When AlLa [Cmcm, #63] is calculated with HSE06+D3, the volume is 24.9 Å³/atom. We ran r²SCAN, at 300 K with vibrations on hcp Tm and found that its volume is 30.7 Å³/atom. Experimentally, it has a volume of 30.27 Å³/atom (diffraction). We ran OFR2 on half-Heusler CoSbTi and found that its volume is 16.5 Å³/atom. We ran rVV10 on bytízite (Cu3SbSe3) and found that its volume is 21.8 Å³/atom. When it is measured, the volume is 20.70 Å³/atom (diffraction). We ran HSE06 on RbSb [P2_12_12_1, #19] and found that its volume is 43.9 Å³/atom. Measurements on it find a volume of 42.17 Å³/atom (diffraction). We ran LAK on A15 Mo3Si [Pm-3n] and found that its volume is 15.0 Å³/atom. Experiment gives it a volume of 14.64 Å³/atom (diffraction). We ran r2SCAN on alpha-OSn [P4/nmm, #129] and found that its volume is 17.9 Å³/atom. Experiment gives it a volume of 17.46 Å³/atom (diffraction). We ran PBE0 on In2S6Zn3 [P3m1, #156] and found that its volume is 21.7 Å³/atom. Experimentally, it has a volume of 22.29 Å³/atom (diffraction). When rock-salt RbI [Fm-3m] is calculated with r²SCAN+D3, the volume is 49.2 Å³/atom. Measurements on it find a volume of 49.21 Å³/atom (diffraction). When Mn2O3 [Pbca, #61] is calculated with B3LYP, the volume is 10.7 Å³/atom. Experimentally, Mn2O3 (Pbca) has a volume of 10.44 Å³/atom (diffraction). When O11Pr2Te4 [C2/c, #15] is calculated with optB86b-vdW, the volume is 15.4 Å³/atom. In the lab, it shows a volume of 14.89 Å³/atom (diffraction). When Ag2Lu [I4/mmm, #139] is calculated with LAK, the volume is 21.6 Å³/atom.